compound	space group	system	lab value	functional	result
TlNa6I8	Fm-3m, no. 225	-	-	r²SCAN+rVV10	mean atomic volume 34 Å3/atom
BaSr3Zr4O12	Pm	-	-	hybrid DFT (HSE06)	mean atomic volume 14 Å3/atom
anhydrite (CaSO4)	-	-	volume 12.72 Å³/atom (diffraction)	DFT (r2SCAN)	mean atomic volume 13 Å3/atom
Sr2MgGe2O7	P-421m	-	-	DFT (r2SCAN)	net magnetization 0.0 μB/atom
Sn3Pd7Mn2	P-3m1, no. 164	(01-12) surface	-	DFT (r2SCAN)	surface energy γ 1.3 J m-2
Cu2Sr5O8	I4/mmm, no. 139	-	-	r²SCAN+rVV10	shear modulus μ 51 GPa; Young's modulus (Y) 133 GPa
In9Mg2Sr3	Immm, no. 71	(031) surface	-	DFT (r2SCAN)	work function 3.4 eV
L21 GaMnIr2	-	-	-	DFT (r2SCAN)	theoretical density 15.25 g/cm3; signed distance to the hull of all other phases (positive above) -20 meV atom⁻¹; cohesive energy 5.56 eV/atom; total density of states (TDOS) at EF 0.28 per eV per atom